Simulation summary

Within HSE06@PBE, a two-dimensional (2D) nanosheet of 1T-tin diselenide (2 layers) is found to have a calculated bandgap of 1.25 eV. Measurements on bulk SnSe2 (P-3m1) find an optical gap of 1.21 eV (300 K, piezoreflectance).

Within DFT (PBE), the (0001) surface of hexagonal SnTi3 (7.0 Å film) is found to have a work function φ of 4.21 eV.

Within DFT (PBEsol), a Ni_Co center in Fe-Co compound Fe7Co in Im-3m (1 in 4) is found to have a lattice parameter a of 5.595 Å, a ⟨d⟩ from the doped site to its 8 NNs of 2.438 Å and a volumetric strain based on volume per atom of 0.121 %.

Within r²SCAN+D3(BJ), the (11-20) surface of TiP-type HfP in P63/mmc (9.1 Å film) is found to have a near-Fermi-level density of states (DOS, window half-width ≈ 0.2 eV) of 0.458 states/eV per atom.

Ge3Si7Sn2 in P3m1 was studied in DFT-LDA, where its near-Fermi-level density of states (DOS, window half-width ≈ 0.4 eV) equals 0.128 states/eV per atom.

Within DFT (PBE), the (0001) surface of hcp palladium (18.5 Å film) is found to have a near-Fermi-level density of states (DOS, window half-width ≈ 0.2 eV) of 2.423 states/eV per atom.

The (11-20) surface of lithium bismuthate in R-3c (8.1 Å film) was studied in DFT (PBEsol), where its ionization energy equals 7.16 eV.

Within DFT-LDA, the (001) surface of barium silver titanium selenide BaAg2TiSe4 in I222 (12.6 Å film) is found to have a calculated bandgap of 0.72 eV.

A C_N center (site 1 of 2) in β-silicon nitride (6.25% C) was studied in PBE+D3(BJ), where its total spin magnetic moment of the cell equals 1 μB and its largest single-site spin moment (m_max) equals 0.785 μB.

Within DFT (PBEsol), the (010) surface of Ta2O5 in Pmmn (19.5 Å film) is found to have an E_surf of 0.77 J m-2.

The (100) surface of hafnium tin oxide HfSnO4 in P2_1/m (11.3 Å film) was studied in DFT (PBEsol), where its calculated direct gap E_g,dir equals 2.065 eV.

The (001) surface of CsGaS2-mC16 in C2/c (11.0 Å film) was studied in DFT (PBE), where its E_surf equals 0.36 J m-2.

The (100) surface of D022-Ga3Ti in I4/mmm (3.8 Å film) was studied in DFT (PBEsol) (remark: doubtful), where its near-Fermi-level density of states (DOS, window half-width ≈ 0.2 eV) equals 0.710 states/eV per atom.

Within r²SCAN+D3(BJ), a neutral Br vacancy in RuIrBr6 in P-31m (24-atom cell) is found to have an average nearest-neighbor outward relaxation at the defect site of 0.084 Å and a largest host-atom relaxation distance of 0.265 Å.

Ti substituting for Cr in CrFeO3 in R32 (1 in 8) was studied in DFT (PBEsol), where its lattice parameter a equals 4.952 Å, its cell parameter along the c axis equals 13.55 Å, its ⟨d⟩ from the doped site to its 6 NNs equals 1.983 Å and its volumetric strain based on volume per atom equals 0.827 %.

Within DFT (PBEsol), the (100) surface of alpha-cadmium sulphate in Pmn2_1 (13.0 Å film) is found to have a calculated bandgap of 2.97 eV.

InGa2AlO6 in R3 was studied in hybrid DFT (HSE06), where its calculated largest E_g near the Fermi energy equals 4.417 eV and its calculated E_LUMO − E_HOMO equals 4.417 eV.

Within HSE06@PBE, a neutral In-on-Al antisite (site 2 of 3) in InGa2Al3N6 in P3m1 (36-atom cell) is found to have a calculated largest E_g near the Fermi energy of 2.138 eV and a calculated E_LUMO − E_HOMO of 2.138 eV.

the Cu-Hf-Zr compound Cu2HfZr3 in Cm was studied in SevenNet-l3i5 (machine-learned potential) (remark: doubtful: it relaxed to a cell whose proportions differ from the given one's by over 8%), where its bulk modulus B_0 equals 90 GPa.

Within DFT (PBE), the (001) surface of monoclinic AlNbO4 in C2/m (18.5 Å film) is found to have a calculated bandgap of 3.21 eV.

A two-dimensional (2D) nanosheet of antimony sulfide in C2/m (1 layer) was studied in RPBE+D3, where its calculated bandgap equals 1.38 eV. When bulk Sb2S3 (antimonite, Pnma) is measured, the band gap is 1.7 eV.

Within DFT (r2SCAN), the (001) surface of MgCuAl2 in Cmcm (3.5 Å film) is found to have a near-Fermi-level density of states (DOS, window half-width ≈ 0.2 eV) of 0.714 states/eV per atom.

the gallium lutetium indium oxide GaLuIn2O6 in R3 was studied in MACE-MPA-0+D3(BJ) (machine-learned potential), where its c44 equals 70.01 GPa, its Γ-point frequency of the computational cell's topmost phonon branch equals 621.7 1/cm, its formation energy referenced to the R3 phases of GaIn3O6 and GaLu3O6 equals 2.420 meV per atom, its Poisson's ratio (Hill) equals 0.319, its longitudinal sound speed in the polycrystalline material equals 5.830 km/s and its polycrystalline shear wave velocity equals 3.008 km/s.

The (11-20) surface of strontium titanium nickel antimonide SrTiNi2Sb2 in R3m (8.6 Å film) was studied in DFT-LDA, where its conduction band minimum below the vacuum level equals 3.45 eV.

the titanium molybdenum nitride TiMoN2 in P3m1 was studied in WC, where its DOS spin polarization near E_F equals -2.42 %.

A neutral Ni_Ti center in Ti-Ni compound TiNi5 in F-43m (24-atom cell) was studied in DFT-LDA, where its average nearest-neighbor outward relaxation at the defect site equals -0.006 Å and its largest host-atom relaxation distance equals 0.008 Å.

Within DFT (PBE), the (110) surface of B2 CoTi in Pm-3m (6.3 Å film) is found to have a mean nearest-neighbour distance of 2.499 Å, a film thickness t from the outermost nuclear positions of 4.292 Å and a smallest interatomic separation of 2.405 Å.

Within DFT (PBE), the (100) surface of cotunnite-type CaH2 in Pnma (5.9 Å film) is found to have a conduction band minimum below the vacuum level of 2.25 eV.

The (010) surface of titanium tantalum niobium carbide TiTa3NbC5 in Imm2 (6.7 Å film) was studied in DFT (PBE), where its mean nearest-neighbour distance equals 2.156 Å, its film thickness t from the outermost nuclear positions equals 4.652 Å and its smallest interatomic separation equals 2.077 Å.

Within DFT (PBE), FeNi2LiAl2 in Pm is found to have a density ρ of 5.381 g/cm³, a mean nearest-neighbour distance of 2.458 Å, a lattice parameter a of 6.792 Å, a b lattice parameter of 2.756 Å, a cell parameter along the c axis of 8.384 Å and a lattice angle β of the conventional cell of 112.9 degrees.

Within DFT (r2SCAN), a B_C center in zirconium carbosulfide MAX phase in P6_3/mmc (1 in 8) is found to have a lattice parameter a of 3.436 Å, a cell parameter along the c axis of 12.22 Å, a ⟨d⟩ from the doped site to its 6 NNs of 2.363 Å and a volumetric strain based on volume per atom of 0.735 %.

Within MACE-MPA-0+D3(BJ) (machine-learned potential), the scandium gallium oxide ScGaO3 in C2/m is found to have a bulk modulus B_0 of 154 GPa.